Crystal & Symmetry & Case & measured & Functional & Result \\
\hline
CdCl2 & - & sheet & - & LAK & E_vac − E_VBM 8.59 eV \\
tetragonal KSrZrNbO6 & P4/nmm & - & - & HSE06@PBE & calculated Eg^dir 2.989 eV \\
cubic CaB6 (calcium boride) & Pm-3m & - & volume 10.21 Å³/atom (diffraction) & AM05 & V/N 10.0 Å³ per atom \\
tetragonal In2PAs & P-4m2 & - & - & GFN1-xTB (tight binding) & Voigt–Reuss–Hill shear modulus 18.72 GPa; VRH Young's modulus 50.87 GPa; elastic stiffness constant C11 89.43 GPa; elastic stiffness constant C12 38.70 GPa; elastic stiffness constant C13 51.49 GPa; elastic stiffness constant C33 78.49 GPa \\
SnGeO4 & Cmmm & +2% biaxial strain in the (001) plane & - & GGA-PBE & calculated Eg^dir 0.553 eV \\
tetragonal Sc4AlN5 (scandium aluminum nitride) & I4/mmm & - & - & rSCAN & calculated Eg^dir 0.477 eV \\
orthorhombic SnGeSi2O8 & Cmm2 & - & - & rSCAN & calculated Eg^dir 3.157 eV \\
B8 MgTe & - & - & - & revPBE & electron band mass 0.29 m_e \\